{"compound": "WAl₄", "space_group": "Cm, No. 8", "method": "OFR2", "lattice constant a [Å]": 5.235, "lattice constant b [Å]": 17.653, "lattice constant c [Å]": 5.196, "cell angle β [degrees]": 99.90}
{"compound": "BaMnO₃ (barium manganite)", "space_group": "P6₃mc, No. 186", "method": "BEEF-vdW", "lattice constant a [Å]": 5.785, "lattice constant c [Å]": 4.856, "measured": "a = 5.7, c = 4.816 Å (powder X-ray diffraction)"}
{"compound": "C40 vanadium disilicide", "method": "LAK", "lattice constant a [Å]": 4.549, "lattice constant c [Å]": 6.352, "measured": "a = 4.6, c = 6.4 Å (hexagonal)"}
{"compound": "hcp Mg", "space_group": "P63/mmc", "method": "AM05", "lattice constant a [Å]": 3.169, "lattice constant c [Å]": 5.196, "measured": "a = 3.202, c = 5.208 Å (hcp, powder, 300 K, energy-dispersive synchrotron XRD)"}
{"compound": "B2 ZrRu", "space_group": "Pm3̄m, No. 221", "method": "vdW-DF3-opt2", "lattice constant a [Å]": 3.249, "measured": "a = 3.25 Å (CsCl type)"}
{"compound": "InSb₂S₄Cl", "space_group": "C2/m, No. 12", "method": "HSEsol", "lattice constant a [Å]": 19.947, "lattice constant b [Å]": 3.818, "lattice constant c [Å]": 11.542, "cell angle β [degrees]": 119.11, "measured": "a = 19.877, b = 3.852, c = 11.484 Å (293 K, X-ray diffraction, on the paper's own axes)"}
{"compound": "RuSe₂ (ruthenium diselenide)", "space_group": "Pa3̄, No. 205", "method": "LDA", "lattice constant a [Å]": 5.881, "measured": "a = 5.92 Å (C2 (pyrite type))"}
{"compound": "nickelphosphide (trinickel phosphide)", "method": "r²SCAN", "lattice constant a [Å]": 8.882, "lattice constant c [Å]": 4.340, "measured": "a = 8.92, c = 4.39 Å (Cr3P type)"}
{"compound": "Co₂B (dicobalt boride)", "space_group": "I4/mcm, No. 140", "method": "LDA", "lattice constant a [Å]": 4.862, "lattice constant c [Å]": 4.123, "measured": "a = 5.02, c = 4.22 Å (tetragonal CuAl2-type)"}
{"compound": "Mg4Nb2O9", "space_group": "P-3c1", "method": "r2SCANh", "lattice constant a [Å]": 5.145, "lattice constant c [Å]": 13.974, "measured": "a = 5.161, c = 14.028 Å (diffraction)"}
{"compound": "Na₂O (sodium oxide)", "space_group": "Fm3̄m, No. 225", "method": "r2SCAN+D4", "lattice constant a [Å]": 5.488, "measured": "a = 5.55 Å (fluorite, X-ray diffraction)"}
{"compound": "wurtz-kesterite Li₂ZnSnSe₄", "method": "r2SCANh", "lattice constant a [Å]": 6.724, "lattice constant b [Å]": 7.055, "lattice constant c [Å]": 10.724, "cell angle β [degrees]": 128.80, "measured": "a = 6.685, b = 7.03 Å (single crystal, 296 K, single-crystal X-ray diffraction, on the paper's own axes)"}
{"compound": "stannite copper cobalt tin sulfide", "method": "r2SCANh", "lattice constant a [Å]": 5.385, "lattice constant c [Å]": 10.777, "measured": "a = 5.396 Å (tetragonal)"}
{"compound": "orthorhombic lithium copper vanadate", "method": "HSE06+D3", "lattice constant a [Å]": 5.594, "lattice constant b [Å]": 5.717, "lattice constant c [Å]": 8.605, "measured": "a = 5.648, b = 5.786, c = 8.694 Å (single crystal, 1.6 K, single-crystal neutron diffraction, on the paper's own axes)"}
{"compound": "clinopyroxene LiCrGe₂O₆", "space_group": "P2₁/c, No. 14", "method": "rev-vdW-DF2", "lattice constant a [Å]": 9.618, "lattice constant b [Å]": 8.730, "lattice constant c [Å]": 5.343, "cell angle β [degrees]": 103.08, "measured": "a = 9.792, b = 8.715, c = 5.335 Å (monoclinic pyroxene, low-temperature, 2 K, neutron powder diffraction, on the paper's own axes)"}
{"compound": "Ni3Sn4", "space_group": "C2/m", "method": "vdW-DF2", "lattice constant a [Å]": 12.886, "lattice constant b [Å]": 4.185, "lattice constant c [Å]": 5.500, "cell angle β [degrees]": 103.46, "measured": "a = 12.214, b = 4.06, c = 5.219 Å (diffraction, on the paper's own axes)"}